trigonal Al$_3$PAs$_2$ (P3m1), Ti-for-Al substitution ($\mathrm{Ti_{Al}}$) (site 2 of 6), 1 in every 18 substituted by DFT (LDA) -> a 3.944 Å, unit-cell parameter c 19.39 Å, average distance from the impurity site to the 4 nearest atoms 2.455 Å, volumetric strain based on volume per atom 0.365 %
rhombohedral HfTa$_4$C$_5$ (R$\bar{3}$m) by DFT-PBE -> electronic density of states near the Fermi level (within about 0.4 eV) 0.278 states/eV per atom
tetragonal NaLaTi$_2$O$_6$ (I$\bar{4}$2m), Nb-for-Ti substitution ($\mathrm{Nb_{Ti}}$), 12.5% Nb doping by PBE0 -> calculated HOMO-LUMO gap 0.000 eV
rhombohedral Mg$_2$Zn$_5$O$_7$ (R3m), neutral Zn on the Mg site ($\mathrm{Zn_{Mg}}$) (site 1 of 2), vs. pure elements, 42 atoms/cell by DFT-PBE -> formation energy E$_f$ 2.31 eV
hexagonal Sn$_3$Si$_3$N$_8$ (P$\bar{6}$), neutral N vacancy ($\mathrm{V_{N}}$) (next to 3 Sn), calculated in a cell of 28 atoms by DFT-PBEsol (remark: doubtful) -> total spin magnetic moment of the cell 1 μ_B, largest on-site spin moment 0.042 μ_B
CdZnSe2 (R3m), (11-20) surface, 8.3 Å film by HSE06@PBE -> calculated band-gap energy 2.47 eV; vs measured: bulk CdZnSe2 (alloy, F-43m): band gap 2.1 eV (experimental value quoted from Adachi's 2009 compilation)
orthorhombic Sb$_2$Se$_3$ (Pnma), free-standing 2D crystal, 2 ML by PBE+rVV10L -> electron affinity 4.28 eV; vs measured: Sb2Se3 (Pnma): electron affinity 4.15 eV
rhombohedral SnBiSbTe$_4$ (R$\bar{3}$m), free-standing 2D crystal, 2 ML by LAK -> electron affinity 4.03 eV
monoclinic Sb$_2$SeTe$_2$ (Pm), free-standing 2D crystal, 1 ML by HSE06@PBE -> calculated band-gap energy 1.06 eV; vs measured: bulk Sb2SeTe2 (alloy, R-3m): band gap 0.38 eV (4.2 K, infrared transmission)
Janus SnSSe (P3m1) by DFT (LDA) -> calculated smallest direct gap 1.108 eV
rhombohedral SnSi$_3$C$_4$ (R3m), (11$\bar{2}$0) surface, film 6.4 angstroms in thickness by PET-OMAD-S (machine-learned potential) -> γ$_{surf}$ 2.21 J m⁻²
InAlPSb (R3m), (11-20) surface, 8.4 Å film by DFT (LDA) -> ionization potential (IP) 5.15 eV
monoclinic Ge$_2$SSe (P2$_1$/m), free-standing 2D crystal, 1 ML by HSE06@PBE -> calculated smallest direct gap 1.907 eV; vs measured: bulk Ge2SSe (alloy, Pnma): smallest direct gap 1.38 eV (polarised absorption and photoreflectance)
trigonal AuCuSnBi (P3m1), (11$\bar{2}$0) surface, film 4.4 angstroms in thickness by DFT-r2SCAN -> work function Φ 4.40 eV
trigonal CdHgTe$_2$ (P3m1), (11$\bar{2}$0) surface, film 4.6 angstroms in thickness by DFT-HSE06 -> ionization potential (IP) 5.86 eV
WVO4 (Cmmm), (100) surface, 10.0 Å film by DFT-PBE -> electronic density of states near the Fermi level (within about 0.2 eV) 0.425 states/eV per atom, spin polarisation in the vicinity of the Fermi level 55.00 %
Ni2GeSi (P21/m), (001) surface, 5.8 Å film by DFT-PBE -> average nearest-neighbor distance ⟨d$_{NN}$⟩ 2.303 Å, z$_{max}$ − z$_{min}$ of the slab's atomic positions 4.565 Å, shortest nearest-neighbor distance 2.267 Å
α-CsCl (Pm$\bar{3}$m), (110) surface, film 17.2 angstroms in thickness by DFT-r2SCAN (remark: doubtful: it includes the strain energy of another functional's geometry) -> γ$_{surf}$ 0.18 J m⁻²
tetragonal Hf$_3$Ge$_2$ (P4/mbm), (100) surface, film 10.6 angstroms in thickness by DFT-r2SCAN -> calculated band-gap energy 0.00 eV; vs measured: bulk Hf3Ge2 (P4/mbm): band gap 0 eV (metallic, no gap)
hexagonal HgO, N-for-O substitution ($\mathrm{N_{O}}$), biaxial ε$_∥$ = -0.75% on (0001), doping level 1/12 by PBE+D3(BJ) -> substitution energy E$_{sub}$ 3.60 eV
HfO2 (P42/nmc), (100) surface, 3.6 Å film by DFT (LDA) (remark: doubtful: it includes the strain energy of another functional's geometry) -> γ$_{surf}$ 1.23 J m⁻²
GeSi3 (Pmn21), (100) surface, 5.8 Å film, hydrogen-capped by DFT (LDA) -> electron affinity 3.21 eV
MoSSe, Cl-for-Se substitution ($\mathrm{Cl_{Se}}$) in a sheet, 8.33% Cl doping by DFT-PBE -> thickness between the outermost atoms 3.241 Å, average distance from the impurity site to the 3 nearest atoms 2.505 Å, per-atom area change ΔA/A$_0$ 0.167 %
CeFe2Si2 (I4/mmm, no. 139), (101) face, slab thickness = 3.6 Å by DFT (LDA) (remark: doubtful) -> work function Φ 4.88 eV
Sb3Se8 (R-3) by DFT-PBE (remark: doubtful: it relaxed to a cell whose proportions differ from the given one's by over 8%) -> elastic-constant Debye temperature T$_D$ 143.8 K
trigonal Si$_3$As$_4$ (P31c), Al-for-Si substitution ($\mathrm{Al_{Si}}$) (site 2 of 2), 1 in every 12 substituted by DFT-r2SCAN -> substitution energy E$_{sub}$ -0.76 eV
CsCl-type MgLu, neutral Lu vacancy ($\mathrm{V_{Lu}}$), calculated in a cell of 32 atoms by DFT-r2SCAN -> electronic density of states near the Fermi level (within about 0.4 eV) 0.858 states/eV per atom
trigonal Ge$_5$SiC$_2$ (P3m1) by r²SCAN+D3(BJ) (remark: doubtful: it includes the strain energy of another functional's geometry) -> formation energy 0.51 eV per atom
zinc-blende BN, (110) surface, film 3.8 angstroms in thickness by HSE06@PBE -> calculated band-gap energy 1.95 eV; vs measured: bulk BN (cubic, F-43m): band gap 6.4 eV
tetragonal YAg$_2$ (I4/mmm), (100) surface, film 7.3 angstroms in thickness by DFT (LDA) -> average nearest-neighbor distance ⟨d$_{NN}$⟩ 2.857 Å, z$_{max}$ − z$_{min}$ of the slab's atomic positions 5.472 Å, shortest nearest-neighbor distance 2.829 Å
rock-salt TiC, (001) surface, film 12.9 angstroms in thickness by SevenNet-0 (machine-learned potential) -> γ$_{surf}$ 1.94 J m⁻²; vs measured: TiC (Fm-3m): mean surface energy 1.19 J/m² (face)
CdZn3O4 (P3m1), N substituting for O (site 3 of 8), 1 in 24 by DFT-r2SCAN -> total spin magnetic moment of the cell 1 μ_B, largest on-site spin moment 0.365 μ_B